Calculations on Heusler Ni2MnIn with optB88-vdW yield a spin magnetic moment of Ni of 0.32 μ_B and a spin magnetic moment of Mn of 3.50 μ_B. As measured, it has an ordered moment of 0.2 μB (for Ni, 50 K, neutron powder diffraction) and an ordered moment of 3.7 μB (for Mn, 15 K, XMCD).
Calculations on CsGeB3O7 (Pna21) with r²SCAN yield a length of lattice vector a of 9.608 angstrom, a b of 9.846 angstrom and a c of 7.016 angstrom. In experiments on CsGeB3O7 (Pna21), a = 9.542, b = 9.823, c = 7.009 Å (293 K, diffraction, on the paper's own axes).
With OFR2, we obtain for Sr2Si5N8 (Pmn21) a length of lattice vector a of 5.712 angstrom, a b of 6.833 angstrom and a c of 9.351 angstrom.
With vdW-DF-cx, we obtain for B3 AlSb an E_f of -0.1 eV/atom. In experiments on AlSb (F-43m), the formation enthalpy is -50.4 kJ/mol.
Calculations on rock salt KCl with LAK yield a longitudinal sound velocity of 4.41 km s⁻¹, a shear-wave speed of 2.42 km s⁻¹ and a Θ_D of 246 K. Experiment gives KCl (Fm-3m) a longitudinal speed of sound of 3.928 km/s (rock salt, single crystal, 297 K, Hill average of single-crystal elastic constants, resonance), a transverse speed of sound of 2.18 km/s (sylvite) and a Debye temperature of 230 K (sylvite).
Calculations on AuCl3 (P21/c) with PBEsol yield a length of lattice vector a of 6.508 angstrom, a b of 11.126 angstrom, a c of 6.778 angstrom and a β of 116.01 deg. As measured, it has a = 6.57, b = 11.04, c = 6.44 Å (X-ray cell quoted from Acta Cryst. 11, on the paper's own axes).
With PBE+D3, we obtain for fluorite-type LaH2 (Fm-3m) a length of lattice vector a of 5.601 angstrom. Experimentally, LaH2 (Fm-3m) has a = 5.66 Å (fcc, approximate value, X-ray diffraction).
Calculations on argyrodite-type Ag7AsS6 with HSE06 yield a length of lattice vector a of 10.512 angstrom. Measurements on it find a = 10.475 Å (diffraction).